First-principles data

wurtzite zinc(II) oxide (P6₃mc) | DFT (LDA) | theoretical energy gap 1.05 eV [expt.: band gap = 3.37 eV (wurtzite, bulk)]
sulphur (P3₁21) | r²SCAN+rVV10 | V/N 24.6 Å³/atom [expt.: S (Fddd): volume = 25.78 Å³/atom (diffraction)]